DFT results

| Compound | Space group | System | Theory | Remark | Result | observed |
|---|---|---|---|---|---|---|
| Sn2SrCaTi4O12 | I4/mmm | - | r²SCAN | - | calculated smallest direct gap 1.700 eV | - |
| tetragonal CaPbTe$_2$ | P4/mmm | biaxially strained by +2.4% in the (001) plane, cell otherwise fixed | optB88-vdW | - | calculated band gap 1.0 eV | - |
| monoclinic Zr$_2$TiN$_3$ | P2/m | - | PW91 | - | calculated band gap 0.0 eV | - |
| tetragonal Sb$_2$RhCoO$_6$ | P4mm | - | LDA | - | volume 11 Å³/atom | - |
| orthorhombic Hf$_3$ZrSe$_8$ | Amm2 | - | GGA-PBEsol | - | density 7.560 g/cm³; mean distance to the nearest neighbour 2.652 Å; lattice constant a 4.570 Å; lattice constant b 9.117 Å; lattice constant c 13.27 Å; mean distance from the Se site to its 2 nearest neighbours 2.654 Å | - |
| hexagonal PdMnSi | P-62m | - | PET-OMat-S (machine-learned potential) | - | lowest optical phonon at the zone centre (negative if imaginary) 82.01 cm⁻¹ | - |
| cubic perovskite BaZrO$_3$ | - | - | GGA-PBEsol | - | volume 15 Å³/atom | volume 14.73 Å³/atom (diffraction) |
| trigonal GeSi$_5$C$_6$ | P3m1 | -4.5% biaxial strain parallel to (0001) | GFN1-xTB (tight binding) | - | energy relative to the unstrained cell 74.63 meV/atom; mean in-plane stress, positive in tension -24.72 GPa | - |
| TaVN2 | P-6 | - | LAK | doubtful: it includes the strain energy of another functional's geometry | formation energy -1.1 eV/atom | - |
| cubic Rh | Fm-3m | - | GGA-PBE | - | lattice constant a 3.839 Å; density 12.08 g/cm³; mean distance to the nearest neighbour 2.715 Å | a = 3.8 Å (fcc, 298 K), density 12.4 g/cm³ (cubic) |
| monoclinic HfZr$_2$CN$_2$ | C2 | under uniaxial strain of +1.2% in the [010] direction | GGA-PBE | - | volume 12 Å³/atom | - |
| beta-Ge$_3$N$_4$ | P6$_3$/m | -1% biaxial strain parallel to (0001) | r²SCAN+D3(BJ) | - | volume 12 Å³/atom | - |
| trigonal PbSnCSe | P3m1 | - | LDA | without LO-TO splitting | highest zone-center phonon frequency 643 cm-1 | - |
| trigonal PbSiAs$_2$ | P3m1 | - | LDA | - | volume 26 Å³/atom | - |
| trigonal TiPBr | P3m1 | - | GGA-PBE | doubtful: it includes the strain energy of another functional's geometry | formation energy -0.8 eV/atom | - |
| cubic HfS$_2$ | Pa-3 | - | optB88-vdW | - | volume 20 Å³/atom | - |
| cubic Ru$_2$FeV | Fm-3m | - | LDA | - | net magnetic moment 1.0 μB/atom | - |
| orthorhombic AgInBi$_2$ | Immm | -2% biaxial strain parallel to (001) | GGA-PBE | - | volume 28 Å³/atom | - |
| InAlSb2 | P3m1 | - | PBE0@PBE | - | calculated smallest direct gap 1.422 eV | - |
| trigonal Hg$_3$S$_2$Se | P3m1 | - | PET-OMat-S (machine-learned potential) | without LO-TO splitting | highest zone-center phonon frequency 252 cm-1 | - |
| tetragonal Hf$_3$TiO$_8$ | I-42m | at the lattice parameters of Hf$_3$ZrO$_8$ | GGA-PBE | - | mean distance to the nearest neighbour 1.992 Å; mean distance from the Ti site to its 4 nearest neighbours 1.871 Å | - |
| tetragonal TlGaBi$_2$ | P-4m2 | at the lattice parameters of InGaBi$_2$ | GGA-PBE | - | mean Fermi velocity 6.494 10⁵ m/s | - |
| monoclinic Ba$_4$ZrSnO$_8$ | C2/m | - | rigid-ion Morse (force field) | without LO-TO splitting | highest zone-center phonon frequency 886 cm-1 | - |
| Cs2PdI2F4 | C2/m | -1.2% biaxial strain in the (010) plane | HSE06@PBE | - | calculated band gap 1.3 eV | - |
| ZrTiSi2 | Pmn21 | - | WC | - | calculated band gap 0.0 eV | - |
| hexagonal Ti$_3$P$_2$Te$_3$ | P-62m | at the lattice parameters of Ti$_3$P$_2$Se$_3$ | GGA-PBE | - | density of states within about 0.2 eV of the Fermi level 0.567 states/eV per atom | - |
| SnTe | - | freestanding sheet | GGA-PBE | - | electron affinity 3.4 eV | - |
| Ga3AsP2O12 | C2 | +0.8% biaxial strain in the (100) plane | GGA-PBEsol | without LO-TO splitting | highest zone-center phonon frequency 1155 cm-1 | - |
| BiAs$_5$Se$_2$Te$_7$ | - | freestanding sheet, at the lattice parameters of BiSb$_5$Se$_2$Te$_7$ | LDA | - | calculated smallest direct gap 0.416 eV | - |
| FeBr$_2$ | - | freestanding sheet, in-plane strain: +2%, biaxial | GGA-PBEsol | - | lowest optical phonon at the zone centre (negative if imaginary) 91.14 cm⁻¹ | - |
| monoclinic SnSi$_4$CGe$_4$ | Cm | +0.8% biaxial strain parallel to (001) | GFN1-xTB (tight binding) | - | density of states within about 0.2 eV of the Fermi level 0.085 states/eV per atom | - |
| SnSe | - | sheet, +4.8% biaxial strain in its plane | LDA | - | electron affinity 4.0 eV | - |